{"compound": "tetragonal LiO₂Cl", "space_group": "#138", "system": "freestanding sheet, layer count 2", "method": "MVS", "ionisation energy [eV]": 5.01}
{"compound": "tetragonal ordered Mg₀.₁₂₅Cd₀.₇₅Zn₀.₁₂₅S", "space_group": "#111", "system": "neutral sulfur monovacancy (next to 3 Cd and 1 Mg), 32-atom cell, μi = μi(pure element)", "method": "DFT-HSE06", "remark": "doubtful: it includes the strain energy of another functional's geometry", "formation energy [eV]": 3.05}
{"compound": "monoclinic In₃Au₆Sb₂(001) surface", "space_group": "#14", "system": "4.9 Å thin film", "method": "DFT-PBEsol", "remark": "doubtful: the cells may differ in a second way, such as a distortion that only some of them made, so their differences needn't come from the stated change", "specific surface energy [J/m2]": 0.58}
{"compound": "Mg3Y4Ru2", "space_group": "P2/m", "system": "(110) surface, 6.8 Å film", "method": "DFT-HSE06", "calculated bandgap energy [eV]": 0.00}
{"compound": "rhombohedral InScTe₂", "space_group": "#160", "method": "DFT-r2SCAN", "volume per atom [Å3/atom]": 31.2}
{"compound": "monoclinic AgAuGe₄P₄", "space_group": "#13", "method": "DFT-PBEsol", "ΔEf [eV/atom]": 0.12}
{"compound": "orthorhombic Cd₆SSe₂Te₃", "space_group": "#25", "system": "neutral copper interstitial defect, 24-atom cell, μi = μi(pure element)", "method": "DFT-PBEsol", "formation energy [eV]": 1.69}
{"compound": "Al12GeP7As2Sb2", "space_group": "P1", "system": "far pair", "method": "r2SCAN+SOC", "remark": "doubtful: it includes the strain energy of another functional's geometry", "energy of the pair relative to the two isolated defects [eV]": -0.044}
{"compound": "orthorhombic Al₃Cu₇Ag₂(010) surface", "space_group": "#44", "system": "16.6 Å thin film", "method": "r2SCAN+D3(BJ)-ATM", "specific surface energy [J/m2]": 2.05}
{"compound": "Sr3Rh2Zn", "space_group": "R-3c", "system": "Ca substituting for Sr, 1 in 12", "method": "DFT-PBEsol", "substitution energy [eV]": -0.07}
{"compound": "CaGa2SiN4", "space_group": "I-42m", "method": "DFT-HSE06", "lattice parameter a [Å]": 4.894, "c-axis lattice parameter [Å]": 7.809}
{"compound": "Rb2Sb2Al2O7", "space_group": "P-3m1", "system": "S substituting for O (5-fold site), 1 in 14", "method": "DFT (LDA)", "calculated largest gap near EF [eV]": 3.020, "calculated ε(lowest unoccupied) − ε(highest occupied) [eV]": 3.020}
{"compound": "cubic ZnO₂", "space_group": "#205", "method": "PBE0", "calculated largest gap near EF [eV]": 5.247, "calculated ε(lowest unoccupied) − ε(highest occupied) [eV]": 5.247, "observed": "ZnO2 (Pa-3): band gap 4.6 eV (nanostructure, optical absorption)"}
{"compound": "Fe2IrRh6", "space_group": "C2/m", "system": "(100) surface, 12.4 Å film", "method": "DFT-PBEsol", "DOS near EF (about ±0.2 eV) [states/eV per atom]": 1.364, "spin polarisation of the electronic states near the Fermi level [%]": 12.56, "largest local magnetic moment (spin contribution) [μB]": 2.933}
{"compound": "tetragonal PtZr₄Si(101) surface", "space_group": "#124", "system": "6.2 Å thin film", "method": "WC", "DOS near EF (about ±0.2 eV) [states/eV per atom]": 1.172}
{"compound": "monoclinic ordered Cd₀.₆Zn₀.₄S₀.₂Se₀.₈", "space_group": "#8", "system": "neutral zinc interstitial, 30-atom cell, μi = μi(pure element)", "method": "rMS-RPBEl", "remark": "doubtful: it includes the strain energy of another functional's geometry", "formation energy [eV]": 2.32}